Computed values

Formula, Space group, System, Functional, Result, experimental value
lithium tetraiodogallate, Pc, -, r2SCAN+rVV10, net magnetic moment 0.0 μB per atom, -
CoIrP (cobalt iridium phosphide), F4̄3m, -, r2SCAN meta-GGA, phonon-limited resistivity at 300 K along the best direction in r2SCAN 4.74 μΩ cm; ratio of the highest to the lowest resistivity by direction in r2SCAN 1; phonon-limited resistivity at 77 K by Ziman's formula in r2SCAN 0.69 μΩ cm; rise of the phonon-limited resistivity with temperature at 300 K in r2SCAN 0.38 % per K; Drude lifetime of the electrons at 300 K in r2SCAN 22.7 fs; plasma energy in r2SCAN 6.74 eV, -
A15 V3Pt, Pm-3n, -, r2SCAN meta-GGA, density 10.49 g/cm³; cohesive energy 5.42 eV/atom; states at Fermi level 1.03 per eV per atom, -
TiP-type zirconium monoarsenide, -, -, r2SCAN meta-GGA, resistivity at 300 K 37 μΩ cm, "resistivity = 393 μΩ cm (powder, 300 K, four-lead)"
Ga₂GeO₅, C2/m, -, r2SCAN meta-GGA, density 5.23 g/cm³; cohesive energy 4.93 eV/atom, Ga2GeO5 (Pnnm): density = 4.98 g/cm³
Gd₂SnS₅ (gadolinium tin sulfide), Pbam, -, r2SCAN+rVV10, computed band gap 0.4 eV, -
Ca6P3N, R3, -, r2SCAN meta-GGA, density 2.29 g/cm³; cohesive energy 3.94 eV/atom, -
Y-Ti-Os-Al compound Y₂TiOs₃Al₈, Cmcm, -, "a learned potential, quasi-harmonic to first order, on a structure that the potential relaxed and DFT didn't", thermal expansion along c at 300 K by a learned potential 3.5 10⁻⁶/K, -
Li₃CuZn₂Te₃Se, Cmc2₁, -, HSE06 hybrid DFT, formation energy -0.8 eV per atom, -
RbNbCl₆ (rubidium niobium chloride), F4̄3m, "temperature: 600, doping: 21", a relaxation time of 10 fs in r2SCAN with spin-orbit coupling, peak power factor with electrons at 600 K for 10 fs 30.5 μW/(cm K²); peak power factor with holes at 600 K for 10 fs 40.2 μW/(cm K²), -
AgBr2, C2/m, -, vdW-DF3-opt2, density 5.42 g/cm³; states at Fermi level 0.622 per eV per atom, -
FeOCl-type zirconium nitride chloride, -, -, HSE06 with spin-orbit coupling, computed band gap 2.9 eV, ZrNCl (R-3m): band gap = 3.0 eV